Calculated properties

smithsonite (ZnCO₃), +0.75% equibiaxial strain in (0001) by MACE-MPA-0 (machine-learned potential) => average volume per atom 10.0 Å^3/atom [experiment: unstrained ZnCO3 (R-3c): volume = 9.39 Å³/atom (diffraction)]
delta-WN by rSCAN => average volume per atom 10.1 Å^3/atom [experiment: volume = 10.23 Å³/atom (diffraction)]
TiNb₃O₈ [Immm, No. 71], -1% equibiaxial strain in (001) by CHGNet 0.3.0 (machine-learned potential) => average volume per atom 11.7 Å^3/atom
ordered W₀.₈₇₅Mo₀.₁₂₅ [P4̄m2, No. 115], +1.6% [001] uniaxial strain by EAM (force field) => average volume per atom 16.8 Å^3/atom
SnTiO₄ [F4̄3m, No. 216] by PBEsol => average volume per atom 26.6 Å^3/atom
InGaAl₂N₄ [P3m1, No. 156] by PBE => average volume per atom 12.2 Å^3/atom
ordered Sn₀.₂Ge₀.₄Si₀.₄ [Cm, No. 8], +1.5% equibiaxial strain in (001) by PBEsol => average volume per atom 24.2 Å^3/atom
HfNbO₄ [P4̄m2, No. 115] by PBEsol => average volume per atom 10.5 Å^3/atom
MgSnO₃ [R32, No. 155], at p = 5 GPa by PET-OMat-S (machine-learned potential) => average volume per atom 11.3 Å^3/atom
WTi₃Si₄ [Pm, No. 6], -1% [100] uniaxial strain by PET-OMat-S (machine-learned potential) => average volume per atom 14.6 Å^3/atom
β-Y2Si2O7 [C2/m], +2% uniaxial strain along [001] by PET-OMat-S (machine-learned potential) => average volume per atom 13.4 Å^3/atom [experiment: unstrained Y2Si2O7 (C2/m): volume = 12.92 Å³/atom (280 K, diffraction)]
ordered Mg₀.₅Zn₀.₅O [C2/m, No. 12] by PBEsol => average volume per atom 9.5 Å^3/atom
WO3 [Pm-3m], +3% uniaxial strain along [111] by PET-MAD-S 1.6 (machine-learned potential) => average volume per atom 13.8 Å^3/atom [experiment: unstrained WO3 (P21/c): volume = 13.22 Å³/atom (diffraction)]
alpha-quartz SiO₂ by PBE => average volume per atom 13.4 Å^3/atom [experiment: volume = 12.56 Å³/atom (diffraction)]
SnSe₂ [Pa3̄, No. 205] by revPBE+D3(BJ) => average volume per atom 24.4 Å^3/atom [experiment: SnSe2 (P-3m1): volume = 25.73 Å³/atom (diffraction)]
YNbO4 [P21/c], +2.4% uniaxial strain along [001] by PET-OMAD-S (machine-learned potential) => average volume per atom 13.1 Å^3/atom [experiment: unstrained YNbO4 (C2/c): volume = 12.22 Å³/atom (diffraction)]
PBr₃ [P6₃, No. 173], -0.5% equibiaxial strain in (0001) by rev-vdW-DF2 => average volume per atom 32.1 Å^3/atom
In₅ScN₆ [Cm, No. 8] by PBE => average volume per atom 15.8 Å^3/atom
Hf2Zr2Si3Ge [Pm] by SevenNet-l3i5 (machine-learned potential) => average volume per atom 17.9 Å^3/atom
ordered GaP₀.₅Sb₀.₅ [P3m1, No. 156], -1% equibiaxial strain in (0001) by SevenNet-0 (machine-learned potential) => average volume per atom 24.5 Å^3/atom
ordered Ga₀.₅Al₀.₅N [P3m1, No. 156] by PBEsol => average volume per atom 10.9 Å^3/atom
TiTaNbCo₉ [P4mm, No. 99], +1% equibiaxial strain in (001) by PET-OMat-S (machine-learned potential) => average volume per atom 11.9 Å^3/atom
ordered Hf₀.₅Zr₀.₅N [P6̄m2, No. 187], +0.8% [11̄00] uniaxial strain by PBEsol => average volume per atom 11.6 Å^3/atom
Ta3Ti2C5 [C2/m] by SevenNet-0 (machine-learned potential) => average volume per atom 10.8 Å^3/atom